Computed values

[PET-OMat-S (machine-learned potential)] IrNi2GaB (P4/mmm, No. 123): average volume per atom = 12.1 Å³ per atom
[GFN1-xTB (tight binding)] InGa2N3 (Imm2, No. 44), +2% (100) biaxial strain: strain energy per atom = 6.118 meV atom⁻¹, mean biaxial stress (tension positive) = 3.394 GPa
[r2SCAN] Ba2CoGa (R3m, No. 160): crystallographic density Dx = 4.703 g/cm³, average distance from each atom to its closest neighbor = 2.894 Å, a-axis lattice constant = 4.290 Å, unit cell dimension c = 26.80 Å, avg. NN distance at the Co site (3 neighbors) = 2.477 Å
[HSE06+D3] 2H-chromium disulfide, under +5.4% shear between [11-20] and [0001]: calculated Eg = 1.28 eV
[PBEsol] VCo (Pm-3m, No. 221): electronic DOS in a window of about ±0.2 eV centered on the Fermi energy = 1.076 states/eV per atom, mean Fermi speed = 2.614 10⁵ m/s, spin polarization near the Fermi level = 67.80 %, largest atomic spin magnetic moment = 1.217 Bohr magnetons
[r2SCAN] germanium dioxide (Pna21, No. 33): a-axis lattice constant = 5.146 Å, unit cell dimension b = 7.117 Å, unit cell dimension c = 5.052 Å, crystallographic density Dx = 3.756 g/cm³ [experimental value: GeO2 (phase not stated): density 4.2 g/cm³]
[MACE-MPA-0 (machine-learned potential)] Pd4Ni (Immm): polycrystalline shear modulus in the Voigt-Reuss-Hill approximation = 51.62 GPa, VRH Young's modulus = 139.5 GPa, Hill-averaged Poisson ratio = 0.351, vL (polycrystal) = 4.524 km/s, polycrystalline transverse sound velocity = 2.167 km/s, Debye characteristic temperature from elastic data = 296.6 K
[HSE06] HfCo2B2 (I4/mmm, No. 139): electronic DOS in a window of about ±0.2 eV centered on the Fermi energy = 0.222 states/eV per atom, polycrystalline shear modulus in the Voigt-Reuss-Hill approximation = 190.1 GPa, VRH Young's modulus = 458.5 GPa, C11 = 489.9 GPa, C12 = 152.2 GPa, C13 = 160.4 GPa
[rVV10] Sn3S4Se2 (C2/m): formation energy per atom = -0.42 eV per atom
[mBJ] CdHg2Zn2Se5 (Imm2): calculated minimum vertical band gap = 1.062 eV
[M06-SX] Cd5MgS4Te2 (P3m1, No. 156): average volume per atom = 27.8 Å³ per atom
[PET-OMat-S (machine-learned potential)] CaMg2Pt3 (P4/mmm) (remark: without LO-TO splitting): highest optical phonon frequency at Γ = 300 cm^-1
[r2SCAN] SrCaRu2P2 (Imma, No. 74): mean nearest-neighbour (NN) distance of calcium for a coordination number of 8 = 3.136 Å
[mBJ] BaCaSe2 (P63/mmc, No. 194): calculated minimum vertical band gap = 3.368 eV
[PBEsol] TaRe3 (P2/m, No. 10): compression modulus = 338 GPa
[PET-OMat-S (machine-learned potential)] cesium dichloroiodide (P63/mmc, No. 194): average volume per atom = 55.6 Å³ per atom [experimental value: CsICl2 (R-3m): volume 35.27 Å³/atom (diffraction)]
[HSE12s] Pd2Ni4ZnCd5 (I4/mmm, No. 139), P = 1.5 GPa: calculated Eg = 0.00 eV
[r2SCAN] AlSiP (P3m1, No. 156), -4.5% (0001) biaxial strain (remark: without LO-TO splitting): highest optical phonon frequency at Γ = 544 cm^-1
[r2SCAN] Ba3MgO4 (P63/mmc): crystallographic density Dx = 5.576 g/cm³, average distance from each atom to its closest neighbor = 2.653 Å, a-axis lattice constant = 7.334 Å, unit cell dimension c = 6.397 Å, mean nearest-neighbour (NN) distance of barium for a coordination number of 6 = 2.653 Å, mean nearest-neighbour (NN) distance of magnesium for a coordination number of 6 = 2.653 Å
[HSE06] diniobium carbide (P-3m1, No. 164), -2.4% uniaxial strain parallel to [0001]: calculated Eg = 0.00 eV [experimental value: unstrained NbC0.5 (alloy, orthorhombic): band gap 0 eV (a metal, no gap)]
[HSE06] rhombohedral barium titanate, +1.5% uniaxial strain parallel to [11-20]: calculated minimum vertical band gap = 4.291 eV [experimental value: unstrained BaTiO3 (tetragonal, P4mm): smallest direct gap 3.13 eV (single crystal, 298 K, from k^2 extrapolation, optical absorption edge)]
[SevenNet-0 (machine-learned potential)] MgFeGa (I4mm) (remark: not the ground state): frequency of the lowest Γ-point optical mode (negative values denote imaginary frequencies) = 147.2 cm^-1
[r²SCAN+rVV10] Pb3Ge2S2Se3 (R3m): electron effective mass = 0.20 m₀
[PBEsol] LiPtF6 (R-3, No. 148): average volume per atom = 12.6 Å³ per atom